Calculated properties

In4SbAs3Sn4S4 (R3m) was studied in hybrid DFT (HSE06), where its computed band gap equals 0.00 eV.
Mg2Ru3O8 (C2/m) was studied in HSEsol (remark: doubtful), where its computed band gap equals 0.56 eV.
SiGe5N8 (Pm) was studied in evGW0@r²SCAN, where its computed band gap equals 4.84 eV.
Within SCAN, Ag2PtF6 (P-3m1) (lattice parameters set to K2PtF6 values) is found to have a computed band gap of 2.44 eV.
Within GLLB-SC, YAuOS (Cmme) ((001) in-plane biaxial strain of -1%) is found to have a computed band gap of 1.75 eV.
Ag3NbSeTe3 (Ima2) was studied in DD-RSH-CAM, where its computed band gap equals 2.11 eV.
Within optB88-vdW, Sn3PtS2Se6 (P2/m) is found to have a computed band gap of 0.52 eV.
Within DFT (r2SCAN), LaNiAl (C2/m) is found to have a computed band gap of 0.00 eV. When LaNiAl (phase not stated) is measured, the band gap is 0 eV (a metal, no gap).
Within DFT (LDA), InAl3Sb2As2 (R3m) is found to have a computed band gap of 0.00 eV.
SnTe (Pnma) ((100) in-plane biaxial strain of +0.8%) was studied in hybrid DFT (HSE06), where its computed band gap equals 0.68 eV. In the lab, unstrained SnTe (rock salt, Fm-3m) shows a band gap of 0.18 eV.
BaKNiF6 (P312) was studied in hybrid DFT (HSE06), where its computed band gap equals 0.00 eV.
Y2Pd3ZnSi4 (P-4m2) ((001) in-plane biaxial strain of +2%) was studied in hybrid DFT (HSE06), where its computed band gap equals 0.00 eV.
Within hybrid DFT (HSE06), SrCuSe2 (Cmcm) (+2.4% biaxial strain in the (001) plane) is found to have a computed band gap of 0.00 eV.
Ge2Si3C2 (R3m) was studied in DFT (LDA), where its computed band gap equals 0.00 eV.
La4Sn3 (R-3) (on the lattice of La4Zn3) was studied in r²SCAN+SOC, where its computed band gap equals 0.00 eV.
Within HSE06+D3(BJ), CH7N7O4 (Pc) (+3.6% biaxial strain in the (001) plane) is found to have a computed band gap of 4.02 eV.
MgCd2Hg2Te5 (Imm2) was studied in GW (G0W0 from r²SCAN), where its computed band gap equals 1.05 eV.
MnCoPd2Ni2 (P2/m) was studied in hybrid DFT (HSE06), where its computed band gap equals 0.00 eV.
In3GaAl2N6 (Cm) was studied in DD-RSH-CAM, where its computed band gap equals 2.06 eV.
Zr2TiSnS8 (P-3m1) was studied in MS0, where its computed band gap equals 0.81 eV.
V6C3N (R3) was studied in HSE12, where its computed band gap equals 0.00 eV.
Within DFT (r2SCAN), CuAu5In2 (Pmm2) ((010) in-plane biaxial strain of -1%) is found to have a computed band gap of 0.00 eV.
Within PBE0, BaSrCl4 (P4/mmm) ((110) in-plane biaxial strain of +2.4%) is found to have a computed band gap of 6.87 eV.
Within DFT (r2SCAN), Sc3TaCo4 (P4/mmm) (+1% biaxial strain in the (001) plane) is found to have a computed band gap of 0.00 eV.
Within hybrid DFT (HSE06), CsCl-type TiRu (+1.5% [111] uniaxial strain) is found to have a computed band gap of 0.00 eV. As measured, unstrained TiRu (B2, Pm-3m) has a band gap of 0 eV (a metal, no gap).
hanawaltite (Hg7O3Cl2) was studied in MVS, where its computed band gap equals 1.39 eV.
Within HSEsol, AuNi5 (C2/m) (16 GPa) is found to have a computed band gap of 0.00 eV.
Within B3PW91, C10H4Cl2N4S4 (P21/c) is found to have a computed band gap of 2.64 eV.
Mg4CuGa (I422) ((110) in-plane biaxial strain of +1.6%) was studied in hybrid DFT (HSE06), where its computed band gap equals 0.00 eV.
Within DD-RSH-CAM, HfZr2SiC4 (P3m1) (5 GPa) is found to have a computed band gap of 1.25 eV.
Within revM11, rhombohedral InSe is found to have a computed band gap of 5.06 eV. As measured, it has a band gap of 1.26 eV (300 K, Photoluminescence).
CuClI (P-1) (-0.75% [100] uniaxial strain) was studied in PBEsol+D3(BJ), where its computed band gap equals 0.00 eV.